| crystal | space group | system | theory | result | experimental value |
|---|---|---|---|---|---|
| wurtzite CdSe | P6₃mc, hexagonal | - | GGA-PBEsol | atomic volume 28.0 Å³/atom | volume = 28.05 Å³/atom (diffraction) |
| Zr₅CN₄ | C2/m, monoclinic | (100)-plane biaxial strain: +0.8% | r2SCAN meta-GGA | d_max from Zr to its first coordination shell 2.356 Å; lattice strain Δd/d0 of the (100) planes -0.510 % | - |